Simulation summary

[r²SCAN+SOC] Ta2AsP [P-6m2], (11-20) surface, 6.6 Å film (remark: doubtful: it includes the strain energy of another functional's geometry): surface energy = 2.34 J/m2
[HSE03] NiBr2 [R-3m], atomically thin sheet, N = 2 layers: ionization energy = 7.21 eV
[PBEsol] rock-salt YN [Fm-3m], (001) surface, 4.9 Å film: mean distance to the nearest neighbour = 2.247 Å, distance between the film's outermost nuclei = 2.316 Å, shortest distance between two atoms = 2.247 Å
[r2SCAN] CaMgSi [Pnma], (010) surface, 11.0 Å film: calculated smallest direct gap = 0.424 eV; vs expt.: bulk CaMgSi (Pnma): band gap 0.26 eV (photoemission)
[PBE] NiAs2 [C2/c], (001) slab, 10.5-Å-thick slab: work function = 4.84 eV
[rev-vdW-DF2] ordered WS1.5Se0.5 [Pm], atomically thin sheet, 1L nanosheet (remark: doubtful): ionization energy = 5.95 eV
[PBE] BaSrF2Cl2 [Imma], (110) slab, 6.5-Å-thick slab: ionization energy = 6.51 eV
[PBE] GeSn2N4 [Pm], Al_Sn center (site 1 of 4), x_Al = 25% (remark: doubtful: the moment doesn't fit the electron count, so bands are partly filled on this k-mesh): net spin moment of the cell = 0.683 μB, largest spin moment on one atom = 0.110 μB